Computed values

compound & space group & case & measured & functional & result \\
\hline
hexagonal dilithium selenide (Li$_{2}$Se) & P6$_{3}$/mmc, hexagonal & - & - & HSE06 & calculated bandgap energy 3.6 eV \\
monoclinic lithium metaborate (LiBO$_{2}$) & P2$_{1}$, monoclinic & - & LiBO2 (P21/c): optical gap 7.56 eV (vacuum-UV transmission cutoff), density 2.18 g/cm³ & r2SCANh & calculated direct band gap 6.95 eV; density 2.22 g cm⁻³; signed distance to the hull of all other phases (positive above) 26 meV/atom \\
trigonal B$_{2}$C$_{2}$Li$_{3}$Mg & P3m1, trigonal & - & - & r²SCAN & volume per atom 10 A^3/atom \\
Zr5As2Te4 & R-3m & - & - & r2SCAN+rVV10 & density 6.91 g cm⁻³; signed distance to the hull of all other phases (positive above) 9 meV/atom; cohesive energy per atom 5.35 eV per atom; density of states at the Fermi level 0.28 per eV per atom \\
hexagonal BaMo$_{3}$Te$_{3}$ & P6$_{3}$/m, hexagonal & - & - & r2SCAN+rVV10 & volume per atom 26 A^3/atom \\
rhombohedral Ca$_{3}$FeO$_{4}$ & R$\bar{3}$m, rhombohedral & - & - & HSE06 & calculated direct band gap 3.49 eV; density 3.92 g cm⁻³ \\
tetragonal AlCa$_{2}$N$_{4}$Sb & I$\bar{4}$, tetragonal & - & - & r2SCAN+rVV10 & net magnetic moment μ 0.0 μB per atom \\
tetragonal beryllium difluoride (BeF$_{2}$) & P$\bar{4}$m2, tetragonal & - & - & GGA-PBE & net magnetic moment μ 0.0 μB per atom \\
tetragonal Al$_{8}$Cr$_{4}$Y & I4/mmm, tetragonal & - & - & GGA-PBE & net magnetic moment μ 0.0 μB per atom \\
cubic Ba$_{2}$MnO$_{6}$Sb & Fm$\bar{3}$m, cubic & - & - & GGA-PBE & maximum atomic magnetic moment μ$_{max}$ 3.11 μB; magnetic polarization J 0.00 T; magnitude of the spin polarisation of the Fermi-level density of states 0.0 %; min(E$_{non}$-FM) − E$_{FM}$ -13 meV per magnetic atom \\
cubic AgCaCdMg & F$\bar{4}$3m, cubic & - & - & r²SCAN & formation energy from the elements -0.2 eV per atom \\
orthorhombic sodium iron trifluoride (NaFeF$_{3}$) & Pnma, orthorhombic & - & - & r2SCAN+U & maximum altermagnetic spin splitting 0.01 eV; average altermagnetic spin splitting 0.003 eV; stabilization energy of the best altermagnetic state over the best non-altermagnetic state 3.5 meV per magnetic atom \\
Ti3Ta3Se8 & P-6 & - & - & r2SCAN+rVV10 & density 7.38 g cm⁻³; cohesive energy per atom 5.46 eV per atom; density of states at the Fermi level 0.308 per eV per atom \\
tetragonal Cl$_{4}$CrSr & I4/mcm, tetragonal & - & - & r2SCAN+U & density 3.01 g cm⁻³; signed distance to the hull of all other phases (positive above) 20 meV/atom \\
Li2HfS3 & Immm & - & - & rev-vdW-DF2 & volume per atom 17 A^3/atom \\
orthorhombic BNbNi & Pnma, orthorhombic & - & - & a learned potential, quasi-harmonic to first order, on a structure that the potential relaxed and DFT didn't & direction-averaged linear CTE at 300 K (MLIP) 6.6 ppm/K; average coefficient of linear thermal expansion between 300 and 1000 K from a machine-learned interatomic potential 7.7 ppm/K; thermodynamic Grüneisen parameter at 300 K computed with a machine-learned interatomic potential 1.69; (∂P/∂T)_V at 300 K from a machine-learned interatomic potential 5.20 MPa/K; a-axis CTE at 300 K (MLIP) 8.0 ppm/K; coefficient of thermal expansion in the b direction at 300 K calculated with a machine learning interatomic potential 3.7 ppm/K \\
tetragonal ferric antimonate (FeSbO$_{4}$) & I4$_{1}$md, tetragonal & transition: Néel & - & r2SCAN+U fit to orders & paramagnetic Curie temperature θ$_{p}$ by total-energy mapping of magnetic orders -495 K; spin-wave bandwidth (total-energy mapping method) 37 meV; magnon velocity from energy mapping 10.7 km s⁻¹ \\
monoclinic Fe$_{4}$O$_{9}$Ta$_{2}$ & C2, monoclinic & - & - & r²SCAN & maximum atomic magnetic moment μ$_{max}$ 3.43 μB; magnetic polarization J 0.00 T; min(E$_{non}$-FM) − E$_{FM}$ -8 meV per magnetic atom \\
rhombohedral Al$_{2}$B$_{2}$BaO$_{7}$ & R32, rhombohedral & - & - & AFQMC on cohesion (against r2SCAN) & ΔE$_{coh}$ (AFQMC − DFT) -0.07 eV per atom \\
tetragonal chromous fluoride (CrF$_{2}$) & I4/mmm, tetragonal & - & CrF2 (distorted rutile, P21/c): ordered moment 3.96 μB (for Cr) & r²SCAN & maximum atomic magnetic moment μ$_{max}$ 2.88 μB; magnetic polarization J 0.07 T; min(E$_{non}$-FM) − E$_{FM}$ -233 meV per magnetic atom \\
Rb2PtAu2 & Immm & - & - & r²SCAN & density 9.11 g cm⁻³; cohesive energy per atom 3.04 eV per atom; density of states at the Fermi level 0.26 per eV per atom \\
orthorhombic indium oxide hydroxide (InO(OH)) & Pmn2$_{1}$, orthorhombic & - & - & r2SCAN+rVV10 & net magnetic moment μ 0.0 μB per atom \\
rhombohedral Cr$_{4}$F$_{24}$Si$_{3}$ & R$\bar{3}$, rhombohedral & - & - & r2SCAN+U & net magnetic moment μ 0.2 μB per atom \\
orthorhombic PbS$_{3}$Te & Pnma, orthorhombic & - & - & r2SCAN+rVV10 & net magnetic moment μ 0.0 μB per atom \\
CaAl2ThO6 & Pmn21 & - & - & PBEsol, quasi-harmonic to first order & α$_{L}$ (directional mean, 300 K, PBEsol) 7.4 ppm/K; mean linear CTE (300–1000 K, PBEsol) 9.3 ppm/K; PBEsol Grüneisen parameter γ at 300 K 1.37; α$_{V}$ B$_{T}$ (300 K, PBEsol) 4.02 MPa/K \\
trigonal cesium hexafluorostannate(IV) (Cs$_{2}$SnF$_{6}$) & P$\bar{3}$m1, trigonal & - & - & G0W0@r2SCAN (with r2SCAN's spin-orbit coupling added) & calculated lowest direct G₀W₀ quasiparticle gap including SOC 10.26 eV; smallest vertical gap minus band gap by single-shot GW including spin-orbit effects 0.02 eV \\
rhombohedral GeLi$_{2}$O$_{6}$Te & R3, rhombohedral & - & - & r²SCAN & G 121 GPa; modulus of elasticity 292 GPa \\
rhombohedral Cu$_{4}$La$_{13}$Mg$_{4}$Sm$_{3}$ & R3m, rhombohedral & - & - & r²SCAN & volume per atom 31 A^3/atom \\
monoclinic H$_{3}$NP$_{2}$S$_{2}$ & Cm, monoclinic & - & - & r2SCAN+D4 & formation energy from the elements -0.2 eV per atom \\
orthorhombic InRhY & Pnma, orthorhombic & - & - & r²SCAN & density 8.04 g cm⁻³; cohesive energy per atom 4.83 eV per atom; density of states at the Fermi level 0.50 per eV per atom \\
TiFeGe & Pnma & - & - & r²SCAN & formation energy from the elements -0.5 eV per atom \\
rhombohedral F$_{6}$O$_{6}$P$_{4}$ & R3, rhombohedral & - & - & r2SCAN+D4 & formation energy from the elements -2.4 eV per atom \\